With DFT (PBE), we obtain for Ge4TeSe3 (R3m) (at 8 GPa) a min. optical phonon freq. at Γ (imag. as negative) of 35.47 cm⁻¹. With DFT (PBE), we obtain for ferroelectric LiNbO3 (R3c) (+2.4% uniaxial strain along [11-20], other dimensions held) a min. optical phonon freq. at Γ (imag. as negative) of 137.2 cm⁻¹. Calculations on orthorhombic WTaN2 (Pmm2) (biaxially strained by +1% in the (010) plane) with MACE-MPA-0 (machine-learned potential) yield a min. optical phonon freq. at Γ (imag. as negative) of 113.1 cm⁻¹. With DFT (PBE), we obtain for orthorhombic GaIn2As3 (Imm2) (biaxially strained by -1% in the (001) plane) a min. optical phonon freq. at Γ (imag. as negative) of 51.28 cm⁻¹. With DFT (PBE), we obtain for PbZrO2Se (P4/mmm) (at 7.5 GPa) a min. optical phonon freq. at Γ (imag. as negative) of -176.2 cm⁻¹. With PW91, we obtain for TiSn3S8 (R-3m) a min. optical phonon freq. at Γ (imag. as negative) of -71.29 cm⁻¹. Calculations on tetragonal RuHfSn2O6 (P4/mmm) with MACE-MPA-0 (machine-learned potential) yield a min. optical phonon freq. at Γ (imag. as negative) of -140.3 cm⁻¹. With DFT (PBEsol), we obtain for tetragonal CaNa (P4/mmm) (in the SrCa lattice) a min. optical phonon freq. at Γ (imag. as negative) of 97.72 cm⁻¹. Calculations on LiAgCl3 (R3c) with PET-MAD-S 1.6 (machine-learned potential) yield a min. optical phonon freq. at Γ (imag. as negative) of 47.74 cm⁻¹. With r2SCAN meta-GGA, we obtain for an atomically thin sheet of SnS2 (ε_biax = +3% in plane) a min. optical phonon freq. at Γ (imag. as negative) of 191.3 cm⁻¹. With DFT (PBE), we obtain for monoclinic AlYIn2N4 (Cm) a min. optical phonon freq. at Γ (imag. as negative) of 88.20 cm⁻¹. With Stillinger-Weber (force field), we obtain for orthorhombic Hg4STe3 (Pmm2) a min. optical phonon freq. at Γ (imag. as negative) of 40.18 cm⁻¹. Calculations on monoclinic Al3Sc3In2N8 (Pm) with PET-OMat-S (machine-learned potential) yield a min. optical phonon freq. at Γ (imag. as negative) of 94.82 cm⁻¹. Calculations on monoclinic AlSc2N3 (C2/m) with PET-OMat-S (machine-learned potential) yield a min. optical phonon freq. at Γ (imag. as negative) of 105.7 cm⁻¹. Calculations on monoclinic Mo2NbZrN4 (P2/m) with PET-OMat-S (machine-learned potential) yield a min. optical phonon freq. at Γ (imag. as negative) of -182.6 cm⁻¹. With PET-OMat-S (machine-learned potential), we obtain for tetragonal Al2TaTi (P4/mmm) a min. optical phonon freq. at Γ (imag. as negative) of 128.0 cm⁻¹. Calculations on rhombohedral ZnCaSeTe (R3m) with vdW-DF-cx yield a min. optical phonon freq. at Γ (imag. as negative) of 34.94 cm⁻¹. Calculations on Li2PbTa2O7 (I4/mmm) with DFT (PBE) yield a min. optical phonon freq. at Γ (imag. as negative) of -58.84 cm⁻¹. With r2SCAN meta-GGA, we obtain for eitelite MgNa2C2O6 (external pressure of 7.5 GPa) a min. optical phonon freq. at Γ (imag. as negative) of 139.1 cm⁻¹, an orientationally averaged electronic relative permittivity εr,∞ of 2.465, a zero-frequency electronic refractive index (directional average) of 1.570 and an extraordinary minus ordinary refractive index of -0.150. Measurements on MgNa2C2O6 (R-3) at ambient pressure find a refractive index of 1.605 (at 589 nm, in the basal plane). Calculations on rhombohedral perovskite NbKO3 (external pressure of 6 GPa) with DFT (PBEsol) yield a min. optical phonon freq. at Γ (imag. as negative) of 149.0 cm⁻¹, an orientationally averaged electronic relative permittivity εr,∞ of 5.836, a zero-frequency electronic refractive index (directional average) of 2.416 and an extraordinary minus ordinary refractive index of -0.054. Experiment gives NbKO3 (Amm2) at ambient pressure an electronic permittivity of 4.69 and a refractive index of 2.3. Experiment gives NbKO3 (orthorhombic, Amm2) at ambient pressure a size of the birefringence of 0.1323 (single crystal, at 1064 nm). With SevenNet-0+D3(BJ) (machine-learned potential), we obtain for MoSeTe (R3m) a min. optical phonon freq. at Γ (imag. as negative) of 95.68 cm⁻¹. With DFT (PBE), we obtain for orthorhombic TaKO3 (Amm2) a min. optical phonon freq. at Γ (imag. as negative) of 22.17 cm⁻¹, an orientationally averaged electronic relative permittivity εr,∞ of 5.373 and a zero-frequency electronic refractive index (directional average) of 2.318. When TaKO3 (Pm-3m) is measured, the electronic permittivity is 4.592. When TaKO3 (cubic perovskite, Pm-3m) is measured, the refractive index is 2.24 (single crystal, paraelectric phase). Calculations on MoVSn2S8 (C2/m) with MACE-MPA-0 (machine-learned potential) yield a min. optical phonon freq. at Γ (imag. as negative) of -118.4 cm⁻¹. With MACE-MPA-0 (machine-learned potential), we obtain for hexagonal CoIrGe (P6_3/mmc) a min. optical phonon freq. at Γ (imag. as negative) of 67.84 cm⁻¹.